Simulation summary

[DFT (PBEsol)] Al1 In1 Sb2 in P3m1: theoretical density = 5.018 g cm⁻³, mean nearest-neighbour (NN) spacing = 2.721 Å, unit-cell parameter a = 4.471 Å, unit-cell edge length c = 14.73 Å, average of the 4 shortest interatomic distances from the Sb site = 2.747 Å
[r2SCAN+D3(BJ)] In5BiSe9 in Cm: theoretical density = 6.282 g cm⁻³, mean nearest-neighbour (NN) spacing = 2.689 Å, unit-cell parameter a = 7.012 Å, b-axis length = 11.87 Å, unit-cell edge length c = 9.753 Å, β (conventional cell) = 103.5 degrees
[DFT (r2SCAN)] Hf3 V1 in Cmcm: theoretical density = 12.16 g cm⁻³, mean nearest-neighbour (NN) spacing = 2.788 Å, unit-cell parameter a = 9.735 Å, b-axis length = 9.938 Å, unit-cell edge length c = 3.312 Å, average of the 14 shortest interatomic distances from the Hf site = 3.205 Å
[DFT (PBEsol)] Fe6 Ga1 Sn1 in P4/mmm: theoretical density = 8.932 g cm⁻³, mean nearest-neighbour (NN) spacing = 2.485 Å, unit-cell parameter a = 4.025 Å, unit-cell edge length c = 6.008 Å, average of the 8 shortest interatomic distances from the Ga site = 2.458 Å
[rev-vdW-DF2] MnSe2 in R-3m: theoretical density = 5.822 g cm⁻³, mean nearest-neighbour (NN) spacing = 2.456 Å, unit-cell parameter a = 3.449 Å, unit-cell edge length c = 35.37 Å, average of the 3 shortest interatomic distances from the Se site = 2.457 Å
[DFT (r2SCAN)] Cd1 O4 Sn2 Zn1 in Cmmm: theoretical density = 6.860 g cm⁻³, mean nearest-neighbour (NN) spacing = 2.185 Å, unit-cell parameter a = 7.047 Å, b-axis length = 9.575 Å, unit-cell edge length c = 3.438 Å, average of the 6 shortest interatomic distances from the Sn site = 2.474 Å
[DFT (PBEsol)] N2 Te1 U2 in P-3m1 (remark: doubtful): theoretical density = 11.46 g cm⁻³, mean nearest-neighbour (NN) spacing = 2.416 Å [measured: N2 Te1 U2 ((Na0.25Bi0.75)2O2Cl type, I4/mmm): density = 10.64 g/cm³ (X-ray density)]
[DFT (r2SCAN)] Pt12AlSi3 in P4/mmm: theoretical density = 17.38 g cm⁻³, mean nearest-neighbour (NN) spacing = 2.694 Å, unit-cell parameter a = 3.880 Å, unit-cell edge length c = 15.57 Å, average of the 12 shortest interatomic distances from the Pt site = 2.747 Å
[DFT (PBEsol)] Al1 Os1 Ru1 Zr1 in F-43m: theoretical density = 11.16 g cm⁻³, mean nearest-neighbour (NN) spacing = 2.705 Å, unit-cell parameter a = 6.247 Å, average of the 8 shortest interatomic distances from the Os site = 2.705 Å
[DFT (PBEsol)] B2 Co1 Ga1 O6 in R-3, spins alternating (10-10) planes: theoretical density = 4.998 g cm⁻³, mean nearest-neighbour (NN) spacing = 1.495 Å
[DFT (r2SCAN)] Mn3Nb2Ru3 in Cmmm: theoretical density = 9.112 g cm⁻³, mean nearest-neighbour (NN) spacing = 2.673 Å, unit-cell parameter a = 6.465 Å, b-axis length = 8.593 Å, unit-cell edge length c = 4.289 Å, mean first-shell distance at the Mn site = 2.829 Å
[DFT (PBEsol)] anatase-type SnO2: theoretical density = 6.050 g cm⁻³, mean nearest-neighbour (NN) spacing = 2.065 Å, unit-cell parameter a = 4.015 Å, unit-cell edge length c = 10.26 Å, average of the 6 shortest interatomic distances from the Sn site = 2.071 Å [measured: SnO2 (tetragonal, P42/mnm): density = 7 g/cm³]
[DFT (r2SCAN)] Sc4Sn3Ge in Pmm2: theoretical density = 5.575 g cm⁻³, mean nearest-neighbour (NN) spacing = 2.873 Å, unit-cell parameter a = 4.051 Å, b-axis length = 4.195 Å, unit-cell edge length c = 10.67 Å, average of the 9 shortest interatomic distances from the Sn site = 3.000 Å
[DFT (r2SCAN)] AgCu3Au3 in I4mm: theoretical density = 14.14 g cm⁻³, mean nearest-neighbour (NN) spacing = 2.648 Å, unit-cell parameter a = 2.883 Å, unit-cell edge length c = 25.14 Å, mean first-shell distance at the Au site = 2.924 Å
[DFT (r2SCAN)] ZrSi6C3Ge4 in Imm2: theoretical density = 4.179 g cm⁻³, mean nearest-neighbour (NN) spacing = 2.129 Å, unit-cell parameter a = 3.395 Å, b-axis length = 3.614 Å, unit-cell edge length c = 37.98 Å, average of the 2 shortest interatomic distances from the Zr site = 2.152 Å
[DFT (PBEsol)] B2 NiMn in Pm-3m: theoretical density = 7.982 g cm⁻³, mean nearest-neighbour (NN) spacing = 2.485 Å, unit-cell parameter a = 2.870 Å, average of the 8 shortest interatomic distances from the Mn site = 2.485 Å [measured: a = 2.98 Å (diffraction)]
[r2SCAN+D3(BJ)] I4 Sr1 V1 in P2/m: theoretical density = 4.639 g cm⁻³, mean nearest-neighbour (NN) spacing = 2.964 Å, unit-cell parameter a = 6.876 Å, b-axis length = 4.336 Å, unit-cell edge length c = 7.760 Å, β (conventional cell) = 91.22 degrees
[r2SCAN+D3(BJ)] C10 Cl8 in P21/c: theoretical density = 2.061 g cm⁻³, mean nearest-neighbour (NN) spacing = 1.536 Å, unit-cell parameter a = 10.94 Å, b-axis length = 6.220 Å, unit-cell edge length c = 10.79 Å, β (conventional cell) = 117.7 degrees
[DFT (r2SCAN)] In1 Ni7 O12 in Im-3: theoretical density = 6.577 g cm⁻³, mean nearest-neighbour (NN) spacing = 1.897 Å, unit-cell parameter a = 7.129 Å, average of the 12 shortest interatomic distances from the In site = 2.513 Å
[hybrid DFT (HSE06)] YGaO3 in Pm-3m: theoretical density = 6.289 g cm⁻³, mean nearest-neighbour (NN) spacing = 2.053 Å, unit-cell parameter a = 3.793 Å, average of the 12 shortest interatomic distances from the Y site = 2.682 Å
[HSE06+D3] CS2 in Pa-3, +1.6% biaxial strain in the (001) plane: theoretical density = 1.354 g cm⁻³, mean nearest-neighbour (NN) spacing = 1.542 Å, shortest center-to-vertex distance in the S coordination polyhedron = 1.542 Å, longest S bond length in the first coordination shell = 1.542 Å, out-of-plane strain normal to (001) = -1.721 % [measured: unstrained CS2 (phase not stated): density = 1.5539 g/cm³ (157.5 K)]
[DFT (r2SCAN)] Fe1 Pt4 Zr1 in F-43m: theoretical density = 15.31 g cm⁻³, mean nearest-neighbour (NN) spacing = 2.754 Å, unit-cell parameter a = 7.383 Å, average of the 6 shortest interatomic distances from the Pt site = 2.610 Å
[HSE06+D3] C6H12P2O8 in P-1: theoretical density = 1.536 g cm⁻³, mean nearest-neighbour (NN) spacing = 1.143 Å, unit-cell parameter a = 6.009 Å, b-axis length = 6.096 Å, unit-cell edge length c = 9.388 Å, mean first-shell distance at the P site = 1.406 Å
[HSE06+D3] C2N2O in Cmce: theoretical density = 1.257 g cm⁻³, mean nearest-neighbour (NN) spacing = 1.182 Å, unit-cell parameter a = 8.193 Å, b-axis length = 6.901 Å, unit-cell edge length c = 12.72 Å, average of the 2 shortest interatomic distances from the O site = 1.304 Å
[DFT (r2SCAN)] Ca2 Cu1 Ga1 Ni3 Si1 in P3m1: theoretical density = 4.950 g cm⁻³, mean nearest-neighbour (NN) spacing = 2.475 Å, unit-cell parameter a = 4.046 Å, unit-cell edge length c = 9.882 Å, average of the 6 shortest interatomic distances from the Ga site = 2.364 Å
[DFT (PBEsol)] KLaTi2O6 in Amm2: theoretical density = 5.207 g cm⁻³, mean nearest-neighbour (NN) spacing = 2.087 Å, unit-cell parameter a = 7.805 Å, b-axis length = 5.497 Å, unit-cell edge length c = 5.497 Å, average of the 12 shortest interatomic distances from the K site = 2.832 Å
[DFT (PBEsol)] Mn4 Ni5 Pt1 in C2/m: theoretical density = 9.852 g cm⁻³, mean nearest-neighbour (NN) spacing = 2.452 Å, unit-cell parameter a = 13.12 Å, b-axis length = 3.753 Å, unit-cell edge length c = 5.068 Å, β (conventional cell) = 106.9 degrees
[DFT (PBEsol)] Pt1 Si4 in Ccce: theoretical density = 6.729 g cm⁻³, mean nearest-neighbour (NN) spacing = 2.446 Å, unit-cell parameter a = 5.565 Å, b-axis length = 9.790 Å, unit-cell edge length c = 5.570 Å, average of the 2 shortest interatomic distances from the Si site = 2.454 Å
[r2SCAN+rVV10] In4GaN4Sb in R3m: theoretical density = 6.668 g cm⁻³, mean nearest-neighbour (NN) spacing = 2.161 Å, unit-cell parameter a = 3.397 Å, unit-cell edge length c = 52.83 Å, average of the 4 shortest interatomic distances from the Ga site = 2.012 Å
[DFT (r2SCAN)] In5Ga3Bi8 in C2/m: theoretical density = 8.808 g cm⁻³, mean nearest-neighbour (NN) spacing = 3.013 Å, unit-cell parameter a = 15.40 Å, b-axis length = 8.595 Å, unit-cell edge length c = 7.396 Å, β (conventional cell) = 109.0 degrees
[DFT (r2SCAN)] Ru2 W3 in R-3m: theoretical density = 16.47 g cm⁻³, mean nearest-neighbour (NN) spacing = 2.675 Å, unit-cell parameter a = 2.766 Å, unit-cell edge length c = 34.40 Å, average of the 12 shortest interatomic distances from the W site = 2.802 Å [measured: Ru2 W3 (P42/mnm): density = 16.8 g/cm³ (approximate)]
[DFT (PBEsol)] Br4 Ge1 Li2 in I4/mmm: theoretical density = 3.364 g cm⁻³, mean nearest-neighbour (NN) spacing = 2.528 Å, unit-cell parameter a = 5.383 Å, unit-cell edge length c = 13.84 Å, average of the 9 shortest interatomic distances from the Li site = 3.419 Å